ordered In0.25Al0.75P0.5As0.5 [Amm2, no. 38]
functional: PET-OMat-S (machine-learned potential)
volume: 23 Å³/atom

Pt [Fm-3m]
functional: EAM (force field)
volume: 15 Å³/atom
lab value: volume = 15.08 Å³/atom (diffraction)